MnBiO4 (Cmmm) was studied in PBEsol, where its net magnetization equals 0.50 Bohr magnetons per atom.

Nb3HfV2GeSi2 (Amm2) was studied in r2SCAN, where its net magnetization equals 0.31 Bohr magnetons per atom.

a UAu2(10-10) slab (P6/mmm) (8.3 Å film) was studied in rVV10 (remark: not the ground state), where its net magnetization equals 1.14 Bohr magnetons per atom.

a CoPt3Ni3(11-20) slab (R3m) (4.0 Å film) was studied in GAM, where its net magnetization equals 0.86 Bohr magnetons per atom.

Within r2SCAN+rVV10, Co4Ni5 (I4/mmm) is found to have a net magnetization of 1.22 Bohr magnetons per atom.

Within PBEsol, a Mn5Co6Si(0 0 1) slab (Immm) (17.8 Å film) is found to have a net magnetization of 1.73 Bohr magnetons per atom.

The (110) surface of FeIr4Zn (P4/mmm) (7.6 Å film) was studied in r2SCAN (remark: not the ground state), where its net magnetization equals 0.60 Bohr magnetons per atom.

YbMn2Ge2 (I4/mmm) was studied in mBEEF (remark: 4f moments left out), where its net magnetization equals 0.97 Bohr magnetons per atom.

The (010) surface of Al2MnWO8 (Cmmm) (9.7 Å film) was studied in AM05, where its net magnetization equals 0.25 Bohr magnetons per atom.

Within PBEsol, a NbVCo2(1 1 0) slab (P4/mmm) (7.8 Å film) (remark: doubtful) is found to have a net magnetization of 0.00 Bohr magnetons per atom.

Within HISS, a (010) film of Mn2GeO4 (about 14 Å thick, with Mg for the outermost Mn) is found to have a net magnetization of 0.95 Bohr magnetons per atom.

Within HSE06, Mg3Gd (Fm-3m) (remark: not the ground state) is found to have a net magnetization of 1.85 Bohr magnetons per atom.

UAsS (P4/nmm) was studied in TM, where its net magnetization equals 0.78 Bohr magnetons per atom. Experimentally, it has a saturation moment per atom of 0.39 μB (4.2 K, spontaneous moment from easy-axis magnetisation).

Within r2SCAN, the (10-10) surface of GdPdSb (P63mc) (7.9 Å film) is found to have a net magnetization of 2.34 Bohr magnetons per atom.

Within r2SCAN, the (10-10) surface of Co2Ni2Cu (P-3m1) (4.3 Å film) is found to have a net magnetization of 1.05 Bohr magnetons per atom.

Y3MnAl3Si2 (P-62m) was studied in LDA (remark: not the ground state), where its net magnetization equals 0.19 Bohr magnetons per atom.

SrRuTeO6 (P312) was studied in r2SCAN, where its net magnetization equals 0.22 Bohr magnetons per atom.

A (11-20)-oriented film of RhCo3Pt (about 8 Å thick, with Ir for the outermost Rh) was studied in HISS, where its net magnetization equals 1.57 Bohr magnetons per atom.

The (100) surface of Mn2Ga5 (P4/mbm) (13.0 Å film) was studied in BEEF-vdW, where its net magnetization equals 0.71 Bohr magnetons per atom.

a CuMnBiSe3(0 1 0) slab (P21/m) (7.9 Å film) was studied in LDA (remark: not the ground state), where its net magnetization equals 0.83 Bohr magnetons per atom.

Within r2SCAN, a FeCo4Pt(10-10) slab (P6/mmm) (6.9 Å film) is found to have a net magnetization of 1.84 Bohr magnetons per atom.

a LaCrS3(0 1 0) slab (Pnma) (5.7 Å film) was studied in r2SCAN, where its net magnetization equals 0.60 Bohr magnetons per atom.

IrCo4 (I4/m) was studied in PBEsol, where its net magnetization equals 1.01 Bohr magnetons per atom.

Within r2SCAN, a NbNi8(1 0 0) slab (I4/mmm) (7.5 Å film) is found to have a net magnetization of 0.42 Bohr magnetons per atom.